DFT results

[PBEsol] AgCo [P-6m2], -2% biaxial strain in the (11-20) plane: mean atomic volume = 13.5 Å3/atom
[vdW-DF2] epsilon-TiH2 [I4/mmm], +0.8% biaxial strain in the (001) plane: lowest zone-center optical phonon frequency (negative if imaginary) = 969.0 cm-1
[PBE] Cd2MnZnTe4 [Cm] (remark: doubtful): largest on-site spin moment = 4.255 μ_B
[r2SCAN] BiZn2Ni2As [P4mm]: computed band gap E_g = 0.00 eV
[rVV10] SnGe3TeSe3 [Pm]: hole effective mass m_h* harmonically averaged over directions = 0.402 m_0, Hill shear modulus = 12.97 GPa, VRH Young's modulus = 33.52 GPa, Voigt-Reuss-Hill Poisson ratio ν_VRH = 0.292
[PBE] GeBiInS4, atomically thin sheet: computed band gap E_g = 0.30 eV
[vdW-DF] Ni2Ge [P63/mmc], at 9 GPa: mean atomic volume = 12.1 Å3/atom
[PBE+D3(BJ)] ZrSnSe4 [P-3m1] (remark: doubtful: the gap is so narrow that the bands may be crossed or inverted): computed E_g^dir = 0.880 eV
[SevenNet-l3i5 (machine-learned potential)] ZrAl2BaO6 [R32]: lowest zone-center optical phonon frequency (negative if imaginary) = -229.2 cm-1
[PBEsol] AgNaO [F-43m] (remark: doubtful): lowest zone-center optical phonon frequency (negative if imaginary) = 122.5 cm-1
[PBEsol] VCr2Te4 [C2/m], -2% biaxial strain in the (001) plane: lattice constant a = 13.23 Å, cell parameter along the b axis = 3.818 Å, c-axis lattice parameter = 6.883 Å, volumetric mass density = 7.279 g/cc, average nearest-neighbor distance ⟨d_NN⟩ = 2.663 Å, shortest bond length from Cr to its first coordination sphere = 2.651 Å
[PBE] Al3P2As [P3m1]: hole effective mass m_h* harmonically averaged over directions = 0.309 m_0, Hill shear modulus = 44.47 GPa, VRH Young's modulus = 111.9 GPa, C11 = 144.7 GPa, C12 = 47.88 GPa
[PBE] ZnCd4S5 [Imm2] (remark: without LO-TO splitting): highest-frequency Γ mode without LO–TO splitting = 293 cm-1
[PBEsol] calcium peroxide (CaO2) [I4/mmm]: lowest zone-center optical phonon frequency (negative if imaginary) = -100.3 cm-1, relative permittivity ε_r (electronic contribution, averaged over directions) = 3.496, static refractive index n(0) averaged over directions = 1.870 [lab value: refractive index 1.895 (tetragonal, at 589 nm)]
[PBE] VTaCN [Pmm2], +1.5% uniaxial strain along [100], other dimensions held: computed band gap E_g = 0.00 eV
[PBEsol] MgLa2Ge2 [P4/mbm], -3% uniaxial strain along [110], other dimensions held: average nearest-neighbor distance ⟨d_NN⟩ = 2.822 Å, shortest bond length from La to its first coordination sphere = 3.044 Å, maximum first-shell bond length around lanthanum = 3.884 Å
[r2SCAN] gold (Au), at 16 GPa: density of states N(E) averaged over approximately E_F ± 0.2 eV = 0.252 states/eV per atom, Fermi velocity averaged over the Fermi surface = 14.72 10⁵ m/s, orientationally averaged unscreened plasma frequency = 9.607 eV, directionally averaged resistivity–mean free path product = 7.963 10⁻¹⁶ Ω m² [lab value: Au (Fm-3m) at ambient pressure: plasma energy 9.1 eV (Drude plasma energy)]
[PET-OMat-S (machine-learned potential)] indium nitride (InN) [F-43m], +3% uniaxial strain along [110]: mean atomic volume = 16.3 Å3/atom [lab value: unstrained InN (P63mc): volume 15.39 Å³/atom (diffraction)]
[PBEsol] HfCoNi2Si4 [Pm]: mean atomic volume = 12.8 Å3/atom
[PBEsol] Cs4Au6S5 [P31m], at 1 GPa: effective mass of electrons = 0.61 m_0
[CHGNet 0.3.0+D3(BJ) (machine-learned potential)] MgZn3O4 [Cm]: mean atomic volume = 12.1 Å3/atom
[rev-vdW-DF2] NbMoN2 [P4/mmm]: density of states N(E) averaged over approximately E_F ± 0.2 eV = 0.652 states/eV per atom, Fermi velocity averaged over the Fermi surface = 5.327 10⁵ m/s
[r2SCAN+rVV10] Ni2FeO3 [P-3m1] (remark: not the ground state): magnetic moment = 1.33 μB/atom
[r2SCAN+D4] 4H-silicon carbide, started as P63mc (form 2) (remark: doubtful: it includes the strain energy of another functional's geometry): total-energy difference E − E_P3m1 = 0.21 meV per atom